Computed values

According to PBEsol, Cr$_2$YB$_6$ in Immm, no. 71 has a shear modulus μ of 184.6 GPa and a Young's modulus of 443 GPa.

According to r²SCAN, Th$_3$As$_2$N$_2$ in C2/m, no. 12 has a shear modulus μ of 47 GPa and a Young's modulus of 122 GPa.

According to r²SCAN, half-Heusler BiRhZr has a net magnetization of 0.00 μ_B/atom.

At the the RPA on formation and cohesion (on r2SCAN's orbitals) level, pyrochlore calcium pyrotantalate shows an E$_{coh}$ (RPA) of 6.57 eV per atom and a RPA formation energy of -3.26 eV per atom.

According to r²SCAN, rock-salt germanium selenide (2 1 0) (remark: perhaps lowered by a distortion) has a specific surface energy of 0.19 J m-2.

According to r2SCAN+DMFT on the frontier bands at 600 K, paramagnetic, cubic perovskite MoBaO$_3$ in Pm$\bar{3}$m, no. 221 (bands: r2scan, kelvin: 600) has a paramagnetic gap from DMFT on the frontier bands of 0.0 eV.

At the r²SCAN level, Ag$_3$La$_5$ (1 1 4) in I4/mcm, no. 140 shows a work function of 2.94 eV.

According to r2SCAN+D4, the (110) surface of P4O7Se in P-1 has a specific surface energy of 0.14 J m-2.

According to r²SCAN, manganese mononitride in F$\bar{4}$3m, no. 216 has an average volume per atom of 11.0 A^3/atom.

According to optB86b-vdW, Ge$_3$Se$_4$ in P2$_1$/c, no. 14 has a net magnetization of 0.00 μ_B/atom.

According to r2SCAN+U, VInO$_3$ in Pnma, no. 62 (remark: the magnetic order is undecided) has a net magnetization of 0.00 μ_B/atom.

At the r²SCAN level, Rb$_{2}$KAsF$_{6}$ in Fm-3m shows an average volume per atom of 18.7 A^3/atom.

According to HSE06, lead dioxide in I$\bar{4}$2d, no. 122 has a calculated lowest direct bandgap of 1.79 eV.

According to GW (G0W0@HSE06), Cd$_3$Se$_2$S in Cmc2$_1$, no. 36 (start: HSE06) has a calculated bandgap energy of 2.28 eV.

According to G0W0@r2SCAN (with r2SCAN's spin-orbit coupling added), Ga2SnGeS6 in Fdd2 has a calculated lowest direct G₀W₀ quasiparticle gap including SOC of 2.56 eV and a calculated energy difference between the lowest direct and fundamental quasiparticle gaps (G₀W₀ including spin–orbit coupling) of 0.00 eV.

According to HSE06, Na8As2Te in R-3m has a calculated bandgap energy of 1.06 eV.

At the r²SCAN level, Co$_2$MgSc$_3$ in R$\bar{3}$m, no. 166 shows a density ρ of 4.24 g/cm^3, an E$_{hull}$ (compound itself excluded from the hull) of 231 meV per atom, a cohesive energy of 3.90 eV per atom and a DOS(E$_F$) of 0.52 per eV per atom.

According to r2SCAN+rVV10, Sn$_3$S$_4$ in C2/m, no. 12 has a density ρ of 4.34 g/cm^3, an E$_{hull}$ (compound itself excluded from the hull) of 52 meV per atom and a cohesive energy of 3.71 eV per atom.

At the r²SCAN level, Ga$_2$Fe$_6$B (1 1 0) in Fm$\bar{3}$m, no. 225 shows a work function of 4.39 eV.

At the r²SCAN level, the (0001) surface of Cs2Pd3 in R-3m shows a work function of 1.18 eV.

At the r²SCAN level, the (11-20) surface of LiUO3 in R3c shows a specific surface energy of 1.09 J m-2.

In the lab, Cs2MgH4 (Pnma) shows a volume of 23.59 Å³/atom (diffraction). According to r²SCAN, Cs2MgH4 in I4/mmm has an average volume per atom of 19.5 A^3/atom.

According to PBEsol+DMFT at 600 K with a fixed double counting, paramagnetic, TiNiSi-type CoMnSi has a charge gap of the paramagnetic DMFT solution of 0.0 eV, a highest DMFT-calculated instantaneous local moment along the quantization axis of 3.23 Bohr magnetons and a largest PM-state long-lived site magnetic moment along one axis calculated with DMFT of 2.94 Bohr magnetons.

According to r²SCAN, Mn$_2$WB$_4$ (1 1 0) in Immm, no. 71 has a work function of 4.73 eV.